* Co2NiPt in I4/mmm: DFT (PBE) mass density 12.61 g cm⁻³, average nearest-neighbor distance 2.567 Å, length of lattice vector a 3.630 Å, mean Pt-site bond distance (CN = 12) 2.587 Å
* orthorhombic ThMnSe₃ in Cmcm, No. 63: DFT (PBEsol) (remark: not the ground state) length of lattice vector a 3.989 Å, b-axis length 12.30 Å, c 9.261 Å, mass density 7.658 g cm⁻³, average nearest-neighbor distance 2.669 Å [experimental value: a = 4.03, b = 12.795, c = 9.288 Å (153 K, on the paper's own axes)]
* monoclinic Sm₂Co₁₄Ga₃B₂ in C2/m, No. 12: DFT (PBE) length of lattice vector a 9.653 Å, b-axis length 8.632 Å, c 6.442 Å, β angle of the conventional unit cell 98.80 °
* w-aluminium nitride, uniaxially strained by -2% along [0001]: GLLB-SC hole eff. mass (directional harmonic avg.) 0.723 m0
* GeSiO4 in C2221: DFT (PBEsol) me* 0.52 m0
* monoclinic Ni₅Ge₃ in C2/c, No. 15, -3% biaxial strain in (100), no Poisson relaxation: DFT (PBE) theoretical energy gap 0.00 eV
* orthorhombic GePb₃C₃Sn in Pmm2, No. 25, uniaxially strained by -2.25% along [100]: LAK N(E) within ~0.2 eV of EF 0.169 states/eV per atom
* 1T-SnSe2 in P-3m1: HSE06 hybrid DFT theoretical energy gap 0.97 eV [experimental value: band gap = 1.03 eV]
* monoclinic TbV₇O₁₂ in C2/m, No. 12: PBE+U ΔHf -2.59 eV atom⁻¹
* VCo2Ge in Fm-3m, at 8 GPa: r2SCAN meta-GGA magnetization M 0.75 Bohr magnetons per atom
* orthorhombic Hf₂GeSiO₈ in Pmmm, No. 47: DFT (PBE) theoretical energy gap 1.65 eV
* NaFeO2 in C2/m: DFT (PBE) maximum local spin moment 3.799 μB [experimental value: NaFeO2 (β, Pna21): ordered moment = 4.2 μB (for Fe, 290 K)]
* orthorhombic RuNi₃Si₈ in Cmmm, No. 65: DFT-LDA N(E) within ~0.4 eV of EF 0.238 states/eV per atom
* NaZnHBr2 in Pmmm, at 5 GPa: vdW-DF cell volume per atom 19.0 Å³/atom
* orthorhombic BaLaCrO₄ in Cmcm, No. 63: PBE+U maximum local spin moment 2.880 μB
* rock-salt ZnO in Fm-3m, -1.6% biaxial strain in the (001) plane: GW (G0W0 from LDA) theoretical lowest direct bandgap 3.848 eV [experimental value: unstrained ZnO (P63mc): band gap = 3.4 eV (0 K)]
* ε-tantalum(III) nitride in P-62m, No. 189, biaxial ε∥ = +1.5%, (0001) plane: DFT (PBEsol) theoretical energy gap 0.00 eV [experimental value: unstrained TaN (ε, hexagonal, P-62m): band gap = 0 eV (a metal, no gap)]
* cubic Fe₇Mo in Im-3m, No. 229: LDA (VWN) N(E) within ~0.2 eV of EF 0.736 states/eV per atom, spin polarisation in the vicinity of the Fermi level 9.30 %, maximum local spin moment 2.327 μB
* Ga₄Te₂SeS, sheet: HSE06@PBE (remark: doubtful) CBM depth below vacuum 3.71 eV
* cubic ScTaTi₄ in F-43m, No. 216: PET-OMat-S (machine-learned potential) cell volume per atom 18.7 Å³/atom
* monoclinic hafnium zirconate in Pc, No. 7: DFT-LDA hole eff. mass (directional harmonic avg.) 1.775 m0
* KLaSn2O6 in P4/mmm, at 5 GPa: DFT (PBE) length of lattice vector a 4.049 Å, c 8.177 Å, mass density 6.335 g cm⁻³, average nearest-neighbor distance 2.185 Å, distance from oxygen to the closest atom in its first coordination shell 2.007 Å, longest center-to-vertex distance in the O coordination polyhedron 2.081 Å
* cubic Rb₂Mn₂O₃ in I2₁3, No. 199: PBE+U cell volume per atom 24.0 Å³/atom
* ScInTe3, sheet: HSE06 hybrid DFT (remark: doubtful) CBM depth below vacuum 3.54 eV
* K3MnTi7O17 in Cm: PBE+U length of lattice vector a 15.88 Å, b-axis length 3.839 Å, c 12.23 Å, β angle of the conventional unit cell 96.80 °
* Sr2NbTiO6 in P4/mmm: SevenNet-l3i5 (machine-learned potential) arithmetic mean of the Voigt and Reuss shear moduli 81.06 GPa, aggregate Young's modulus Y (VRH) 208.6 GPa, elastic constant C11 308.7 GPa, elastic constant C12 95.08 GPa, elastic constant C13 91.64 GPa, elastic constant C33 294.2 GPa
* rhombohedral Zr₃Si₃N₈ in R3, No. 146: MACE-MPA-0+D3(BJ) (machine-learned potential) elastic constant C44 59.16 GPa, Voigt-Reuss-Hill Poisson ratio ν_VRH 0.292, longitudinal sound velocity vl (polycrystalline) 7.051 km s⁻¹, transverse sound velocity vt of the polycrystalline aggregate 3.823 km s⁻¹, Debye temperature from elastic constants 561.6 K
* tetragonal iron disilicide in P4/mmm, No. 123: LAK cell volume per atom 12.4 Å³/atom [experimental value: volume = 12.47 Å³/atom (diffraction)]
* monoclinic PdNi₃Ge₂Si₂ in Pm, No. 6, biaxial ε∥ = -2%, (001) plane: PET-MAD-S 1.6 (machine-learned potential) cell volume per atom 13.1 Å³/atom
* tetragonal RbCaCo₄P₄ in P4/mmm, No. 123: DFT (PBE) maximum local spin moment 0.110 μB
* monoclinic CoNiSi₄ in C2/m, No. 12, biaxial ε∥ = -1.5%, (010) plane: GFN1-xTB (tight binding) energy relative to the unstrained structure 3.569 meV per atom, mean in-plane stress (negative in compression) -2.785 GPa
* MgZnO2 in R-3m, -2.4% biaxial strain in the (0001) plane, other dimensions held: PET-OMAD-S (machine-learned potential) energy relative to the unstrained structure 15.91 meV per atom, mean in-plane stress (negative in compression) -11.54 GPa